{"compound": "Ni2ZnGe2", "space_group": "No. 164", "method": "r²SCAN", "volume [Å³/atom]": 14}
{"compound": "La2W3O12", "space_group": "C2/c", "method": "r²SCAN", "electronic permittivity": 3.73, "lowest optical vibration at Γ [cm⁻¹]": 37, "highest vibration at Γ, with the longitudinal shift [cm⁻¹]": 975}
{"compound": "Tl3(HPO3)(OH)", "space_group": "R3", "method": "r2SCAN, static, by perturbation theory", "powder-averaged static d [pm/V]": 6.87, "largest static d for like polarisations [pm/V]": 9.07}
{"compound": "NaZnP", "space_group": "No. 129", "method": "r2SCAN, of the electrons alone, at long wavelengths", "refractive index": 2.800, "birefringence": 0.454}
{"compound": "rorisite (CaClF)", "space_group": "No. 129", "method": "r²SCAN", "density [g/cm³]": 3.06, "energy above competing phases [meV/atom]": -28, "cohesive energy [eV/atom]": 4.94}
{"compound": "BaTi2P2O", "space_group": "No. 123", "method": "PBEsol", "volume [Å³/atom]": 18}
{"compound": "VMn2B4", "space_group": "Immm", "method": "PBEsol", "phonon-limited resistivity at 300 K along the best direction [μΩ cm]": 13.88, "mean spin polarisation of a current that phonons alone scatter [%]": 19, "size of the mean spin polarisation of a current that phonons alone scatter [%]": 19, "largest spin polarisation along any direction of a current that phonons alone scatter [%]": 45}
{"compound": "Cd2B5O9I·H2O", "space_group": "No. 1", "method": "r²SCAN", "volume [Å³/atom]": 11}
{"compound": "Tl4Ta2Se11", "space_group": "No. 2", "method": "r2SCAN+rVV10", "net moment [μB/atom]": 0.0}
{"compound": "TiMnCo3Sn", "space_group": "No. 156", "method": "r²SCAN", "net moment [μB/atom]": 1.0}
{"compound": "KNbN2", "space_group": "No. 122", "method": "B3LYP", "net moment [μB/atom]": 0.0}
{"compound": "rock-salt SnTe", "space_group": "Fm-3m", "system": "(100) surface", "method": "r2SCAN+rVV10", "ionization energy [eV]": 4.2}
{"compound": "K3Cu2AuAs2", "space_group": "No. 12", "method": "r2SCAN+rVV10", "net moment [μB/atom]": 0.0}
{"compound": "Cu2WTe4", "space_group": "No. 121", "method": "r2SCAN+rVV10", "net moment [μB/atom]": 0.0}
{"compound": "MgS", "space_group": "F-43m", "method": "r2SCAN+rVV10", "volume [Å³/atom]": 23, "lab value": "MgS (Fm-3m): volume = 17.61 Å³/atom (diffraction)"}
{"compound": "NaPt4In4", "space_group": "No. 97", "method": "a learned potential, on a structure that the potential relaxed and DFT didn't", "volume by a learned potential, on a structure that it relaxed and DFT didn't [Å³ per atom]": 23.19, "formation energy by a learned potential, on a structure that it relaxed and DFT didn't [eV per atom]": -0.216, "energy above rivals by a learned potential, on a structure that it relaxed and DFT didn't [meV per atom]": 288}
{"compound": "Sn4As2Te", "space_group": "No. 166", "method": "vdW-DF-cx", "energy of formation [eV/atom]": -0.1}
{"compound": "RuPd2Al3", "space_group": "No. 164", "method": "r²SCAN", "calculated band gap [eV]": 0.0}
{"compound": "K2SnAs2", "space_group": "Ibam", "method": "r2SCAN+rVV10", "density [g/cm³]": 3.48, "energy above competing phases [meV/atom]": 14, "cohesive energy [eV/atom]": 2.82}
{"compound": "LiSbO3", "space_group": "No. 161", "method": "r2SCAN with spin-orbit coupling", "spin splitting at the valence edge in r2SCAN [meV]": 1, "spin splitting at the conduction edge in r2SCAN [meV]": 0.000, "Rashba coefficient of the conduction edge in r2SCAN [eV Å]": 0.01, "valley splitting of the valence edge in r2SCAN [meV]": 1}
{"compound": "Zr3Te4", "space_group": "No. 176", "system": "species: Bi Sb", "method": "r2SCAN+rVV10", "energy given off on taking up solid Bi [eV per atom]": 0.06, "mass that the first step takes up as Bi [%]": 26.7, "energy given off on taking up solid Sb [eV per atom]": 0.62, "mass that the first step takes up as Sb [%]": 7.8}
{"compound": "Sr2PbO4-type Cd2SnO4", "method": "a calculation of effective masses (r2SCAN on HSE06's structure, without spin-orbit coupling)", "hole mass in the lightest direction [mₑ]": 1.84, "hole mass in the heaviest direction [mₑ]": 36.78, "holes' distance to the next band at their edge [eV]": 0.02, "electrons' least distance to the next band, among the states near their edge [eV]": 2.94, "holes' least distance to the next band, among the states near their edge [eV]": 0.00, "distance from the electrons' edge to the other spin's [eV]": 0.00}
{"compound": "Pd2AgCd", "space_group": "I4/mmm", "method": "linear response in r2SCAN", "electron-phonon coupling λ in r2SCAN": 0.09}
{"compound": "LiTi2Rh4In", "space_group": "No. 123", "method": "r²SCAN", "density [g/cm³]": 9.05, "energy above competing phases [meV/atom]": -13, "cohesive energy [eV/atom]": 5.13, "states at Fermi level [per eV per atom]": 0.20}